With MACE-MPA-0 (machine-learned potential), we obtain for the (010) surface of Ge2ScSbTe5 (space group Cm) (5.9 Å film) an E_surf of 0.09 J/m².

Calculations on defect chalcopyrite CdIn2Se4 (space group I-4) with GGA-PBE (remark: doubtful) yield a static dielectric constant κ of 11.3.

With PBE+D3(BJ), we obtain for the neutral phosphorus self-interstitial in ordered Al0.75In0.25P (space group P-43m) (32-atom cell, from the pure elements) (remark: doubtful: it includes the strain energy of another functional's geometry) a defect formation enthalpy ΔH_f of 3.36 eV.

With GGA-PBE, we obtain for ordered In0.5Al0.5P (space group P-4m2) a cell parameter a of 4.045 angstrom and a c of 5.732 angstrom.

Calculations on Ca8BiSb3O2 (space group Amm2) with GGA-PBE yield a mean atomic volume of 26.3 Å³ per atom.

Calculations on ZB gallium monoarsenide with PET-OMAD-S+D3(BJ) (machine-learned potential) yield a mean atomic volume of 22.0 Å³ per atom. In experiments on it, the volume is 22.59 Å³/atom (diffraction).

Calculations on the (100) face of Ti3CN2 (space group P21/m) (5.2 Å film) with DFT-LDA yield an electron work function of 4.01 eV.

Calculations on a (11-20)-oriented slab of RbSrCO3F (about 8 Å thick, with S for the outermost O) with GGA-PBEsol yield a conduction band minimum below the vacuum level of 2.12 eV.

Calculations on the (110) face of Sr2HfSiO6 (space group Fm-3m) (10.9 Å film) with GGA-PBEsol yield a calculated energy band gap of 1.43 eV.

Calculations on a neutral titanium-on-hafnium antisite in Hf2WTiC4 (space group C2/m) (32-atom cell, from the pure elements) with PET-OMat-S (machine-learned potential) yield a defect formation enthalpy ΔH_f of 0.29 eV.

With PET-MAD-S 1.6+D3(BJ) (machine-learned potential), we obtain for the (110) face of carobbiite (potassium fluoride) (16.9 Å film) an E_surf of 0.59 J/m².

Calculations on C40 TaSi2 (space group P6222) with vdW-DF-cx yield a calculated energy band gap of 0.00 eV. Experiment gives it a band gap of 0 eV (a metal, no gap).

With AM05, we obtain for a (100)-oriented slab of TiNbO4 (about 10 Å thick ({110} on the underlying tetragonal axes), with S for the outermost O) an electronic DOS in a window of about ±0.2 eV centered on the Fermi energy of 0.523 states/eV per atom, a degree of spin polarisation around E_F of 13.27 % and a maximum site-projected spin moment of 0.493 μ_B.

With GLLB-SC, we obtain for the (10-10) surface of wurtzite AlAs (space group P63mc) (14.0 Å film) a calculated min. direct gap of 2.864 eV. As measured, bulk AlAs (F-43m) has a smallest direct gap of 3.13 eV.

Calculations on a two-dimensional crystal of ordered Sb2Se1.5Te1.5 (space group Cm) (1 layer) with HSE06+D3(BJ) (remark: doubtful) yield a VBM depth below vacuum of 5.66 eV.

With GGA-PBE, we obtain for platinum-site palladium (10-fold site) in PtNi3GeSi (space group P3m1) (25% Pd) an electronic DOS in a window of about ±0.4 eV centered on the Fermi energy of 0.483 states/eV per atom.